Calculated properties

- CuTa2O6 in P-1, (001) surface, 5.9 Å film: HSE12s (remark: not the ground state; doubtful: it includes the strain energy of another functional's geometry) γ<sub>surf</sub> 1.38 J m⁻²
- Cl6 Li1 Os1 in No. 12: HSE06 calculated largest gap near E<sub>F</sub> 1.916 eV, calculated energy gap between occupied and unoccupied states 1.916 eV, largest on-site spin moment 1.886 μ_B
- Ca1 N2 Sn1 in No. 166, neutral Li in an interstitial position, 28 atoms per supercell: vdW-DF3-opt2 calculated largest gap near E<sub>F</sub> 1.502 eV, calculated energy gap between occupied and unoccupied states 0.000 eV [experimental value: undoped Ca1 N2 Sn1 (R-3m): band gap 2.3 eV (UV-vis diffuse reflectance)]
- YNiIn in P-62m, (10-10) surface, 19.1 Å film: HSE06 calculated band gap 0.00 eV